Measurements on bulk NiSi (Pnma) find a band gap of 0 eV (a metal, no gap). According to LDA, a (010) slab of nickel silicide (NiSi) in Pmmn (16.3 Å slab) has a computed VBM–CBM gap of 0.00 eV. At the PBEsol level, a (112̄0) slab of mercury zinc sulfide (HgZn₃S₄) in P3m1 (7.7 Å slab) shows a computed VBM–CBM gap of 1.88 eV.